DFT results

the (11-20) Ca1 Ga2 Sb2 surface [R-3m, No. 166] (6.5 Å thick film) was studied in PET-MAD-S 1.6 (machine-learned potential), where its surface energy equals 0.77 J/m2.
Cl2 H4 Mn1 O2 [C2/m, No. 12] was studied in r2SCAN meta-GGA (remark: not the ground state), where its lattice constant a equals 7.343 Å, its lattice constant b equals 8.654 Å, its lattice constant c equals 3.684 Å, its density equals 2.324 g/cm³, its mean distance to the nearest neighbour equals 1.378 Å and its β of the conventional cell equals 98.85 °. Measurements on it find a = 7.406, b = 8.803, c = 3.688 Å (298 K, X-ray powder diffraction, on the paper's own axes) and a density of 2.259 g/cm³ (298 K, X-ray diffraction).
Within r2SCAN meta-GGA, In substituting for Sn in SnGe4C [P3m1] (1 in 4) is found to have a density of states within about 0.4 eV of the Fermi level of 0.155 states/eV per atom.
The (001) surface of rock-salt HfC [Fm-3m] (16.3 Å film) was studied in DFT (PBEsol), where its density of states within about 0.2 eV of the Fermi level equals 0.129 states/eV per atom.
Within DFT (PBEsol), HfTiNb2N4 [Pmm2] is found to have a density of states within about 0.4 eV of the Fermi level of 0.401 states/eV per atom.
Within PBE+D3(BJ), S2 Se2 Ti1 Zr1 [P-3m1, No. 164] is found to have a bulk modulus of 39 GPa.
Within PBE+D3(BJ), a 2D form of vanadium(IV) selenide [P-3m1, No. 164] (number of layers: 3) (remark: not the ground state) is found to have a density of states within about 0.2 eV of the Fermi level of 0.652 states/eV per atom, a spin polarisation near the Fermi level of -4.24 % and a largest spin moment on one atom of 0.431 μB.
The (001) surface of stishovite (SiO2) [P42/mnm] (4.0 Å film) was studied in PW91, where its electron affinity equals 5.11 eV. Measurements on SiO2 (amorphous) find an electron affinity of 0.9 eV (298 K).
A sheet of InS [P63/mmc] (2 layers) was studied in DFT-LDA, where its theoretical band gap equals 1.24 eV. When bulk InS (β, orthorhombic, Pnnm) is measured, the band gap is 2.07 eV (indirect).
The Ge_i (q = 0) defect in Al2 Ge2 La1 [P-3m1, No. 164] (45-atom simulation cell, -1.5% equibiaxial strain parallel to (0001)) was studied in DFT (PBEsol), where its largest shift of a host atom equals 0.219 Å.
Within DFT-LDA, Ag5 Pd1 Sn2 [Pmm2, No. 25] is found to have a density of states within about 0.4 eV of the Fermi level of 0.309 states/eV per atom.
Within PET-OMat-S (machine-learned potential), Fe4 S1 Te7 [R3, No. 146] is found to have a transverse speed of sound in a polycrystal of 2.926 km/s and an elastic Debye temperature of 356.6 K.
The V_Al (q = 0) defect (14-fold site) in Al8 Fe4 Th1 [C2/m, No. 12] (26-atom cell, μ_i = μ_i(pure element)) was studied in r2SCAN meta-GGA, where its formation energy equals 2.28 eV.
Within DFT (PBEsol), the (001) scheelite hafnium germanate surface (5.2 Å thick film) is found to have an ionization energy of 7.43 eV.
Ge1 O4 Sn1 [Cmmm, No. 65] was studied in PBE0@PBE, where its theoretical band gap equals 3.16 eV.
The V_Si (q = 0) defect (site 2 of 2) in α-trisilicon tetranitride (28-site supercell) was studied in LAK, where its net spin moment of the cell equals 4 μB and its largest spin moment on one atom equals 0.688 μB.
The (010) surface of Ca2PtZn [Amm2] (6.3 Å film) was studied in DFT (PBEsol), where its work function equals 3.30 eV.
Within AM05, Al substituting for Si (3-fold site) in Si2CGe [Pmn21] (25% Al) (remark: doubtful) is found to have a density of states within about 0.4 eV of the Fermi level of 0.086 states/eV per atom.
The (100) surface of In2GaAs3 [Imm2] (4.2 Å film) was studied in PBE+D3, where its ionization energy equals 5.12 eV.
Cd4Zn2TeS5 [C2] was studied in DFT-LDA, where its volume equals 23.6 Å³/atom.
Br1 Cl7 Hf1 Ti1 [P1, No. 1] was studied in PET-MAD-S 1.6+D3(BJ) (machine-learned potential), where its volume equals 26.7 Å³/atom.
Within DFT (PBE), Ge1 Se1 Sn2 Te2 [P3m1, No. 156] is found to have an elastic constant C13 of 19.19 GPa, an elastic constant C33 of 31.84 GPa, an elastic constant C44 of 20.99 GPa and a Poisson's ratio (Hill average) of 0.239.
Within DFT (PBEsol), a sheet of As4Se3S3 is found to have a mean distance to the nearest neighbour of 2.317 Å, a height between the outermost atoms of 2.816 Å, a lattice constant a of 4.141 Å, a lattice constant b of 11.70 Å, a mean distance from Se to its 2 nearest neighbours of 2.436 Å and a mean distance from S to its 2 nearest neighbours of 2.290 Å.
Within HSE06@PBE, hexagonal zinc telluride [P63mc, No. 186] is found to have a theoretical smallest direct gap of 2.271 eV. Experiment gives ZnTe (P63mc) a band gap of 2.3 eV (nanostructure, micro-photoluminescence of single nanowires at room temperature).